Computed values

| Crystal | Space group | Case | Functional | Remark | Result | experimental value |
|---|---|---|---|---|---|---|
| RbNaMg<sub>2</sub>P<sub>2</sub> | No. 99 | - | GGA-PBEsol | - | Debye temperature derived from elastic moduli 288.5 K | - |
| NbSn<sub>3</sub>S<sub>8</sub> | No. 164 | - | HISS+SOC | - | computed bandgap energy 0.0 eV | - |
| Y<sub>3</sub>Zn<sub>2</sub>In | No. 123 | - | vdW-DF3-opt2 | - | electronic DOS in a window of about ±0.4 eV centered on the Fermi energy 0.785 states/eV per atom | - |
| AgIn<sub>2</sub>AsS<sub>2</sub> | No. 119 | - | SevenNet-0 (machine-learned potential) | without LO-TO splitting | maximum zone-center phonon frequency (no LO-TO splitting) 257 cm⁻¹ | - |
| lanthanum oxybromide | No. 129 | at 1.5 GPa | r²SCAN | - | minimum optical phonon frequency ω<sub>min</sub> at the Γ point (imaginary modes negative) 96.75 cm⁻¹ | - |
| cadmium diphosphide | No. 98 | - | GGA-PBEsol | - | cell volume per atom 22 Å³ per atom | CdP2 (Pna21): volume = 23.07 Å³/atom (diffraction) |
| MoW<sub>3</sub>O<sub>8</sub> | No. 221 | - | r²SCAN | - | cell volume per atom 10 Å³ per atom | - |
| α-tin monosulfide | - | under uniaxial strain of -0.75% in the [010] direction | HSE | - | longest S bond length in the first coordination shell 2.638 Å; ⟨ε<sub>⊥</sub>⟩ 0.382 % | - |
| Ti3Sn | Pm-3m | +1.6% biaxial strain in the (001) plane, other dimensions held | r²SCAN | - | electronic DOS in a window of about ±0.2 eV centered on the Fermi energy 1.289 states/eV per atom; Fermi-surface average of v<sub>F</sub> 2.075 10⁵ m/s; elastic strain energy 7.168 meV/atom; average in-plane normal stress (+ tensile, − compressive) 3.812 GPa | - |
| ditantalum silicide | No. 140 | (001)-plane biaxial strain: +3%, cell clamped out of plane | GGA-PBEsol | - | electronic DOS in a window of about ±0.2 eV centered on the Fermi energy 0.573 states/eV per atom; elastic strain energy 43.99 meV/atom; average in-plane normal stress (+ tensile, − compressive) 13.98 GPa | - |
| Mo<sub>2</sub>InGaO<sub>8</sub> | No. 44 | - | GGA-PBEsol | - | cell volume per atom 11 Å³ per atom | - |
| Zr<sub>2</sub>CuHg | No. 123 | - | r²SCAN | - | computed bandgap energy 0.0 eV | - |
| Ag2B2SSe3 | C2 | - | DFT-LDA | - | cell volume per atom 17 Å³ per atom | - |
| HgZnSi<sub>2</sub>P<sub>4</sub> | No. 82 | - | PET-MAD-S 1.6+D3(BJ) (machine-learned potential) | - | minimum optical phonon frequency ω<sub>min</sub> at the Γ point (imaginary modes negative) 65.69 cm⁻¹; mean κ<sub>lat</sub> (T = 300 K) 7.582 W/(m·K); in-plane (⊥ c) lattice thermal conductivity at 300 K 7.994 W/(m·K); lattice thermal conductivity parallel to c (300 K) 6.757 W/(m·K); κ<sub>l</sub>,avg (300 K, no isotope scattering) 7.785 W/(m·K) | - |
| Ba2Zn4AlGaIn2 | Amm2 | - | GGA-PBEsol | - | minimum optical phonon frequency ω<sub>min</sub> at the Γ point (imaginary modes negative) 37.25 cm⁻¹ | - |
| ScGa<sub>4</sub>N<sub>5</sub> | No. 87 | - | GGA-PBEsol | - | heat of formation -0.5 eV/atom | - |